Computed values

Task: estimate the WC result for wurtzite magnesium sulfide (space group No. 186).
Answer: bulk modulus B0 55 GPa
Experiment gives MgS (Fm-3m) a bulk modulus of 78.9 GPa (powder, high-pressure equation of state).

Task: estimate the DFT-LDA result for Co2Cr2SiGe (space group No. 187) ((1,1) superlattice).
Answer: total magnetic moment per atom 0.4 Bohr magnetons per atom

Q: What does r2SCAN+rVV10 give for copper indium telluride (space group No. 31)?
A: The formation energy per atom is -0.3 eV/atom.
In experiments on CuInTe2 (I-42d), the formation enthalpy is -107.1 kJ/mol.

Q: What does AM05 give for Pb3In3Ir4 (space group No. 13) ((2,2) superlattice)?
A: The D(E) averaged from about 0.4 eV below to about 0.4 eV above EF is 0.464 states/eV per atom.

Q: What does r2SCAN+SOC give for WV2Re2Al (space group Imm2) (1 + 1 superlattice)?
A: The formation energy per atom is -0.1 eV/atom.

Q: What does r²SCAN give for NaLiLaBiSe4 (space group Pm) (2 + 2 superlattice)?
A: The formation energy per atom is -1.4 eV/atom.

Task: estimate the r²SCAN result for cubic triniobium tin (remark: doubtful: the average over energy may be far from the value at the Fermi level itself, and can even change the other way).
Answer: D(E) averaged from about 0.4 eV below to about 0.4 eV above EF 1.105 states/eV per atom

Task: estimate the r²SCAN result for TiVB2 (space group Amm2) (3 + 3 superlattice).
Answer: mass density 5.120 g/cm³, mean NN distance 2.035 Å, length of lattice vector a 8.994 Å, b 3.154 Å, c-axis lattice parameter 8.262 Å and average distance from V to its 7 nearest neighbors 2.304 Å

Task: estimate the PET-OMAD-S (machine-learned potential) result for Ru2ZrGe2 (space group No. 139).
Answer: mean atomic volume 16 A^3/atom

Task: estimate the r²SCAN result for chalcopyrite AgInS2 (space group I-42d).
Answer: mean atomic volume 25 A^3/atom
Experiment gives it a volume of 24.16 Å³/atom (diffraction).

Q: What does DFT-LDA give for AlGa2BP3Sb (space group No. 156) ((2,2) superlattice)?
A: The D(E) averaged from about 0.4 eV below to about 0.4 eV above EF is 0.173 states/eV per atom.

Task: estimate the r²SCAN result for AlLaTeSe (space group No. 6) ((1,1) superlattice).
Answer: formation energy per atom -1.3 eV/atom